First-principles data

WC predicts that W4Mo3 (I4mm) has an electronic DOS in a window of about ±0.2 eV centered on the Fermi energy of 0.796 states/eV per atom.
GGA-PBEsol predicts that CoPt2Cu (R-3m) (remark: doubtful) has a formation enthalpy of -0.1 eV per atom.
SevenNet-l3i5+D3(BJ) (machine-learned potential) predicts that 2H-tungsten(IV) selenide (-0.5% (0001) biaxial strain) has a strain energy of 0.682 meV/atom and a ⟨σ_∥⟩ (tension positive) of -1.106 GPa.
GGA-PBEsol predicts that Mn3Fe3O8 (R-3m, no. 166) (remark: not the ground state; doubtful: it includes the strain energy of another functional's geometry) has a formation enthalpy of -1.5 eV per atom.
GFN1-xTB (tight binding) gives In3PAs2 (P3m1, no. 156) a Hill shear modulus of 16.71 GPa, a VRH-averaged elastic modulus E of 45.69 GPa, a c11 of 83.39 GPa, a c12 of 46.12 GPa, a c13 of 41.81 GPa and a c33 of 90.56 GPa.
revPBE predicts that WCr3O8 (Pm, no. 6) (-1.5% (001) biaxial strain) has an electronic DOS in a window of about ±0.4 eV centered on the Fermi energy of 0.309 states/eV per atom, a spin polarization around the Fermi energy of 77.64 % and a largest on-site spin moment of 2.545 μ_B.
AM05 predicts that HfZrC2 (R-3m, no. 166) (10 GPa) has an electronic DOS in a window of about ±0.2 eV centered on the Fermi energy of 0.148 states/eV per atom.
GFN1-xTB (tight binding) predicts that LiTi8O13 (R-3, no. 148) (8 GPa) has an average volume per atom of 9 Å^3/atom.
TPSS predicts that Li2TaPO6 (R3, no. 146) (remark: doubtful: it includes the strain energy of another functional's geometry) has a formation enthalpy of -2.3 eV per atom.
CHGNet 0.3.0 (machine-learned potential) predicts that a sheet of ZrSnSe2Te2 (+4.8% uniaxial strain along a shortest lattice vector, other dimensions held) has a strain energy of 3.879 meV/atom and a σ_2D (uniaxial, tensile positive) of 0.461 N/m.
rev-vdW-DF2 predicts that 2H-MoTe2 (P63/mmc) (at 1.5 GPa) has an average electron effective mass of 0.46 m₀.
GGA-PBEsol predicts that Pb2TeS (Ima2, no. 46) has an average volume per atom of 29 Å^3/atom.
GGA-PBE predicts that Pd2Si (Fm-3m) (+1.5% biaxial strain in the (001) plane, other dimensions held) has a lowest zone-center optical phonon frequency (negative if imaginary) of 164.8 1/cm.
PBEsol+U predicts that ScPb2VO6 (P4/mmm) has an average volume per atom of 12 Å^3/atom.
GGA-PBE predicts that VTiC2 (R-3m, no. 166) has an average volume per atom of 10 Å^3/atom.
GGA-PBE predicts that Y2Cl3Br3 (Pm) (remark: doubtful) has an average electron effective mass of 1.64 m₀.
GGA-PBEsol predicts that wolfram (W) has a bulk modulus K of 326 GPa. Measurements on W (Im-3m) find a bulk modulus of 323.2 GPa (298 K, isothermal).
r²SCAN gives a sheet of TaPtS3Se (+1% biaxial strain in its plane) a work function φ of 5.0 eV.
GGA-PBEsol predicts that AuGa2 (P-3m1, no. 164) has an electronic DOS in a window of about ±0.2 eV centered on the Fermi energy of 0.314 states/eV per atom, a Hill shear modulus of 26.50 GPa, a VRH-averaged elastic modulus E of 71.71 GPa, a c11 of 89.33 GPa, a c12 of 58.62 GPa and a c13 of 81.56 GPa.
GGA-PBEsol gives BaHg2Si2Se7 (Pc, no. 7) (+1% (001) biaxial strain) an average electron effective mass of 0.28 m₀.
r²SCAN gives BiAlPAs (R3m, no. 160) an electronic DOS in a window of about ±0.2 eV centered on the Fermi energy of 0.258 states/eV per atom.
LDA gives Ge2Sc2Te5 (P-3m1, no. 164) (+2.4% (0001) biaxial strain) a strain energy of 8.882 meV/atom and a ⟨σ_∥⟩ (tension positive) of 2.113 GPa.
GGA-PBE gives LaYFe2O6 (P4/mmm, no. 123) an electronic DOS in a window of about ±0.2 eV centered on the Fermi energy of 0.504 states/eV per atom, a spin polarization around the Fermi energy of -64.66 % and a largest on-site spin moment of 2.570 μ_B.
GGA-PBEsol predicts that SnGeO4 (P-421m, no. 113) has a formation enthalpy of -1.7 eV per atom.
LDA predicts that TaV2CN2 (Amm2, no. 38) has a calculated bandgap energy of 0.0 eV.
PBE+D3(BJ) predicts that SbTaC2 (P63mc, no. 186) has a formation enthalpy of 0.7 eV per atom.
GGA-PBE gives B20 cobalt monosilicide (+1% (001) biaxial strain) an average volume per atom of 11 Å^3/atom.
rVV10 predicts that PbSrTi2O6 (P4mm, no. 99) (+1.5% [110] uniaxial strain) has a strain energy of 1.976 meV/atom and a σ (uniaxial, tension positive) of 3.479 GPa.
GGA-PBEsol predicts that a 2D sheet of tungsten(IV) sulfide (WS2) (in-plane strain: +4%, biaxial) has a mean nearest-neighbor separation of 2.428 Å, a thickness t measured between outermost atomic centres of 3.050 Å, a d_min(S–first shell) of 2.428 Å and a first-shell S bond distance (max.) of 2.428 Å.
GGA-PBE gives Ba2PbTi3O9 (P4/mmm, no. 123) a theoretical density of 6.608 g/cm^3, a mean nearest-neighbor separation of 2.163 Å, a lattice parameter a of 4.011 Å, a unit-cell edge length c of 12.02 Å and an average nearest-neighbor distance at the 6-coordinate Ti site of 2.005 Å.
GGA-PBEsol predicts that Ga2ScAlO6 (R3, no. 146) (ordering with R3 symmetry, 100% of pairs unlike) has a lattice parameter a of 5.023 Å, a unit-cell edge length c of 13.59 Å, a theoretical density of 5.156 g/cm^3 and a mean nearest-neighbor separation of 1.926 Å.
rigid-ion Morse (force field) gives cubic BaTiO3 (Pm-3m) (-3% biaxial strain in the (001) plane) an average volume per atom of 13 Å^3/atom. In the lab, unstrained BaTiO3 (Pm-3m) shows a volume of 13.14 Å³/atom (298 K, diffraction).